Simulation summary

[r2SCAN+D3(BJ)-ATM] w-boron nitride (space group P6₃mc, #186) (remark: without LO-TO splitting): highest Γ-point phonon frequency = 1148 1/cm [measured: BN (hexagonal, AA' stacking, P63/mmc): highest zone-centre phonon 1366 cm⁻¹ (Raman spectroscopy)]
[PBE+SOC] B1 caesium fluoride (remark: without LO-TO splitting): highest Γ-point phonon frequency = 119 1/cm [measured: CsF (Fm-3m): highest zone-centre phonon 127 cm⁻¹ (film, far-infrared transmission)]
[PBEsol] rutile-type silicon dioxide (remark: without LO-TO splitting): highest Γ-point phonon frequency = 926 1/cm [measured: highest zone-centre phonon 967 cm⁻¹ (rutile (stishovite), Raman scattering)]
[PBE] BiGa₂AlN₄ (space group Pm, #6) (remark: without LO-TO splitting): highest Γ-point phonon frequency = 665 1/cm
[PBE] Ba₂TlReO₆ (space group Fm3̄m, #225) (remark: without LO-TO splitting): highest Γ-point phonon frequency = 795 1/cm
[PET-MAD-S 1.6 (machine-learned potential)] germanium monotelluride (GeTe), 2D sheet, in-plane strain: +2%, biaxial (remark: without LO-TO splitting): highest Γ-point phonon frequency = 202 1/cm
[PET-OMat-S (machine-learned potential)] NbW4 (space group Fmmm) (remark: without LO-TO splitting): highest Γ-point phonon frequency = 221 1/cm
[r2SCAN] rhombohedral perovskite caesium germanium iodide (remark: without LO-TO splitting): highest Γ-point phonon frequency = 159 1/cm